How well do first-principles methods describe BaMn2Bi2 (I4/mmm)?

Lattice constant c
- expt.: 14.687 Å (ThCr2Si2-type tetragonal, 300 K, powder XRD)
- calculated, DFT (PBEsol): 14.15 Å
- calculated, r2SCAN meta-GGA: 14.75 Å

Lattice constant a
- expt.: 4.49 Å (ThCr2Si2-type tetragonal, 300 K, powder XRD)
- calculated, r2SCAN meta-GGA: 4.51 Å
- calculated, DFT (PBEsol): 4.387 Å

Debye temperature
- expt.: 165 K (ThCr2Si2-type tetragonal, single crystal, calorimetric, relaxation calorimetry)
- calculated, r2SCAN+rVV10: 172 K